First-principles data

Bi<sub>4</sub>InCuBa<sub>4</sub> (P-1, triclinic), spin-unpolarized
functional: DFT (r2SCAN)
V/N: 39 Å³/atom

CuAlSnF7 (P212121)
functional: r2SCAN+rVV10
V/N: 13 Å³/atom

Cu2MoO5 (C2/m)
functional: r2SCAN+U
V/N: 13 Å³/atom

AuMoN (P4mm)
functional: DFT (r2SCAN)
V/N: 14 Å³/atom

Ru3Si (P4/mmm)
functional: DFT (r2SCAN)
V/N: 13 Å³/atom

marcasite LiO2 (Pnnm)
functional: hybrid DFT (HSE06)
V/N: 9 Å³/atom
experiment: volume = 9.61 Å³/atom (diffraction)

perovskite PrCoO3 (Pnma)
functional: DFT (r2SCAN)
V/N: 11 Å³/atom
experiment: volume = 10.89 Å³/atom (diffraction)

Al<sub>2</sub>Fe<sub>3</sub> (I4, tetragonal)
functional: DFT (PBEsol)
V/N: 12 Å³/atom